FeB-type LaSi: theory against experiment

Melting point. Calculations give 1649 K with PBEsol. Measurements give 1893 K (polycrystal, differential thermal analysis).

Volume. Calculations give 24.25 Å³/atom with LDA, 25.57 Å³/atom with PBE0, 25.22 Å³/atom with MS2, 25.25 Å³/atom with optB86b-vdW, 25.67 Å³/atom with PBE, 25.69 Å³/atom with optB88-vdW, 27.12 Å³/atom with BLYP, 25.88 Å³/atom with r2SCAN, 26.1 Å³/atom with revPBE, 26.56 Å³/atom with LAK, 25.61 Å³/atom with HSE06, 24.76 Å³/atom with PBEsol, 24.95 Å³/atom with vdW-DF-cx and 25.83 Å³/atom with r2SCANh. In the lab it is 25.16 Å³/atom (diffraction).

Thermal expansion at 300 K. Calculations give 12.6 10⁻⁶/K with PET-OMAD-S (machine-learned potential), 8.529 10⁻⁶/K with PBEsol and 9.9 10⁻⁶/K with r2SCAN. Experiment gives 8.3 10⁻⁶/K (293 to 793 K).